First-principles data

Q: What does SG4 give for PdCu4In [Cmmm]?
A: The volume per atom is 13.5 Å^3/atom.

Q: What does optPBE-vdW give for HfFe5 [F-43m]?
A: The volume per atom is 13.1 Å^3/atom.

Q: What does r²SCAN+SOC give for NaLaRuH6 [F-43m]?
A: The volume per atom is 10.8 Å^3/atom.

Q: What does SevenNet-l3i5 (machine-learned potential) give for BaSiTeO6 [P-6c2]?
A: The volume per atom is 14.4 Å^3/atom.

Task: estimate the GGA-PBEsol result for CuNiGe3O8 [Cm] (biaxially strained by -2.25% in the (100) plane).
Answer: volume per atom 10.0 Å^3/atom

Q: What does GGA-PBEsol give for CaCu2Ga3 [P6/mmm]?
A: The volume per atom is 16.3 Å^3/atom.

Q: What does GGA-PBEsol give for MgCdZn3S5 [R3m] (biaxially strained by +1% in the (0001) plane)?
A: The volume per atom is 21.2 Å^3/atom.

Q: What does PBEsol+D3(BJ) give for CdPbPAs [I212121]?
A: The volume per atom is 27.5 Å^3/atom.

Q: What does AM05 give for CuInSO [C2/m]?
A: The volume per atom is 17.7 Å^3/atom.

Q: What does PET-MAD-S 1.6 (machine-learned potential) give for ordered Sn0.75Si0.25 [P-4m2]?
A: The volume per atom is 31.2 Å^3/atom.

Q: What does HSE give for YInSc2Ga2N6 [Cm]?
A: The volume per atom is 12.4 Å^3/atom.

Q: What does LAK give for Nb3AlC [Pm-3m]?
A: The volume per atom is 16.2 Å^3/atom.

Q: What does HISS give for GeTe2 [Pbcn]?
A: The volume per atom is 30.8 Å^3/atom.

Q: What does GGA-PBEsol give for WAl [Fd-3m]?
A: The volume per atom is 14.9 Å^3/atom.

Task: estimate the HSE result for Y2InP [C2/m].
Answer: volume per atom 26.3 Å^3/atom

Task: estimate the SCAN+rVV10 result for VMn2Al [Fm-3m] (remark: doubtful).
Answer: volume per atom 13.5 Å^3/atom

Q: What does r²SCAN+D4 give for In5AlP4As2 [P3m1]?
A: The volume per atom is 25.5 Å^3/atom.

Task: estimate the MS-B86bl result for W6IrAl [Pm-3].
Answer: volume per atom 15.4 Å^3/atom

Q: What does GGA-PBEsol give for AcLuO3 [Cm] (remark: doubtful: the cell's symmetry or starting geometry may have kept it from a lower structure)?
A: The volume per atom is 15.2 Å^3/atom.

Task: estimate the rev-vdW-DF2 result for ScCuAg [I4mm].
Answer: volume per atom 16.9 Å^3/atom

Task: estimate the rVV10 result for MgAcGeBr [R-3m] (under 0.5 GPa pressure).
Answer: volume per atom 30.6 Å^3/atom

Task: estimate the GGA-PBEsol result for Cu2ZnSiS4 [Pmn21] (+0.75% uniaxial strain along [001]).
Answer: volume per atom 17.6 Å^3/atom
When unstrained Cu2ZnSiS4 (Pmn21) is measured, the volume is 18.26 Å³/atom (296 K, diffraction).

Task: estimate the PET-OMAD-S+D3(BJ) (machine-learned potential) result for MgHg6Se5Te2 [R3m] (biaxially strained by -1.6% in the (0001) plane).
Answer: volume per atom 28.7 Å^3/atom

Task: estimate the GGA-PBEsol result for Al2NP [P3m1] (under 1.5 GPa pressure).
Answer: volume per atom 14.8 Å^3/atom